DFT results

crystal, symmetry, functional, volume [Å³/atom], measured
ZrIn₂Se₃, "P2₁/m, No. 11", DFT (r2SCAN), 29, -
Bi7O6F9, Aem2, DFT (r2SCAN), 16, -
NbHfB₃, "Cmcm, No. 63", DFT (r2SCAN), 10, -
Hf2Ta2Al3, P6/mmm, DFT (r2SCAN), 18, -
FeCo8, I4/mmm, DFT (r2SCAN), 11, -
tetragonal TlInTe2, I4/mcm, r²SCAN+rVV10, 33, volume = 32.38 Å³/atom (diffraction)
Ba2BiInSe5, Cmc21, hybrid DFT (HSE06), 31, "volume = 30.29 Å³/atom (293 K, diffraction)"
NbTmSi, "P4/nmm, No. 129", DFT (r2SCAN), 20, -
Au₂Pd₄La, "I4/mmm, No. 139", DFT (r2SCAN), 18, -
SnHgRb₂Te₄, "I4̄2m, No. 121", r²SCAN+rVV10, 36, "volume = 35.31 Å³/atom (100 K, diffraction)"
Sr₂B₂O₅, "P2₁/c, No. 14", DFT (r2SCAN), 14, volume = 13.58 Å³/atom (diffraction)
SnHgCu₂Te₂Se₂, "C2, No. 5", DFT (r2SCAN), 27, -